First-principles data

Sc6SSe4Te4, 2D form by r2SCAN meta-GGA → computed minimum direct energy gap 1.397 eV
tetragonal Co2CuTa (space group P4/mmm, No. 123) by GGA-PBEsol → volume 11.9 Å³/atom
rhombohedral SnAlZn5Ag (space group R3m, No. 160) by GGA-PBEsol → calculated density 6.976 g cm⁻³, ⟨dNN⟩ 2.598 Å, lattice parameter along the a axis 4.222 Å, lattice parameter c 26.85 Å, average distance from the Zn site to its first coordination shell 2.961 Å
rhombohedral FeInLa2O6 (space group R-3, No. 148) by r2SCAN meta-GGA → net magnetic moment μ 0.50 μB per atom
tetragonal FeLaPS (space group P4/nmm, No. 129) by WC → density of states N(E) averaged over approximately EF ± 0.2 eV 0.556 states/eV per atom
tetragonal K3VO4 (potassium orthovanadate) (space group I-42m, No. 121) by DFT-LDA → volume 18.8 Å³/atom [measured: volume 17.82 Å³/atom (diffraction)]
rhombohedral ordered PbS0.5Se0.5 (space group R-3m, No. 166), +2.4% biaxial strain in the (10-10) plane by PET-OMAD-S (machine-learned potential) → volume 27.6 Å³/atom
cubic indium germanate, +2% biaxial strain in the (001) plane by PBE0@PBE → computed energy band gap 3.39 eV [measured: unstrained In2Ge2O7 (C2/m): band gap 4.43 eV]
BaCaSb4 (space group Pm) by r2SCAN meta-GGA (remark: doubtful: it includes the strain energy of another functional's geometry) → E_form -0.79 eV/atom
half-Heusler yttrium palladium bismuthide (space group F-43m, No. 216), +2% uniaxial strain along [110] by PET-MAD-S 1.6 (machine-learned potential) → lowest optical-branch frequency at the BZ center (negative for an imaginary mode) 119.8 1/cm
hexagonal CuNi4La (space group P-6m2, No. 187), +0.5% uniaxial strain along [0001] by CHGNet 0.3.0 (machine-learned potential) → strain energy Es 0.149 meV atom⁻¹, stress along the uniaxial loading direction (positive for tension) 0.644 GPa
orthorhombic ordered Sn0.5Ge0.5O2 (space group Cmmm, No. 65), -1% biaxial strain in the (001) plane by PBE0@PBE → computed energy band gap 3.61 eV
orthorhombic Pt2HfLa (space group Amm2, No. 38) by PET-OMAD-S (machine-learned potential) → compression modulus 101 GPa
tetragonal SiC (silicon carbide) (space group I-4m2, No. 119), +2% biaxial strain in the (001) plane by GFN1-xTB (tight binding) → density of states N(E) averaged over approximately EF ± 0.2 eV 0.292 states/eV per atom, strain energy Es 2.013 meV atom⁻¹, average in-plane stress (σxx + σyy)/2 (tensile > 0) 1.671 GPa
tetragonal YDyN2 (space group P4/mmm, No. 123) by GGA-PBEsol → E_form -1.82 eV/atom
hexagonal CoTi (space group P-6m2, No. 187) by GGA-PBEsol → volume 13.0 Å³/atom
NiMn2Se4 (space group Fd-3m), -1.5% uniaxial strain along [001] by GGA-PBE (remark: doubtful) → calculated density 5.958 g cm⁻³, ⟨dNN⟩ 2.368 Å, shortest Mn nearest-neighbour distance 2.502 Å, longest center-to-vertex distance in the Mn coordination polyhedron 2.519 Å, ⟨ε⊥⟩ 0.430 %
monoclinic ZnMg2O3 (space group C2/m, No. 12), +1.5% biaxial strain in the (001) plane by GGA-PBE → computed energy band gap 2.52 eV
trigonal Al2GaIn3Sb6 (space group P3m1, No. 156) by GGA-PBEsol → lowest optical-branch frequency at the BZ center (negative for an imaginary mode) 24.89 1/cm
tetragonal Al5Pt (space group P4/mmm, No. 123), on the lattice of NiAl5 by GGA-PBE → computed energy band gap 0.00 eV
cubic AlRhMnTa (space group F-43m, No. 216) by GGA-PBE → compression modulus 219 GPa
CsCl-type RhIn, on the lattice of ZrRh by GGA-PBE → computed energy band gap 0.00 eV
orthorhombic ordered In0.5Ga0.5Sb0.5As0.5 (space group Pmm2, No. 25) by GGA-PBEsol → polycrystalline shear modulus in the Voigt-Reuss-Hill approximation 27.67 GPa, Young's modulus E in the Hill approximation 70.62 GPa, polycrystalline Poisson's ratio ν (Hill average) 0.276, empirical Vickers hardness estimate 4.179 GPa, polycrystalline longitudinal sound velocity 4.040 km/s, transverse elastic wave velocity in the polycrystal 2.247 km/s
monoclinic Al4RuOs (space group C2/m, No. 12), +2.4% shear strain between [010] and [100] by GGA-PBEsol → lowest optical-branch frequency at the BZ center (negative for an imaginary mode) 130.9 1/cm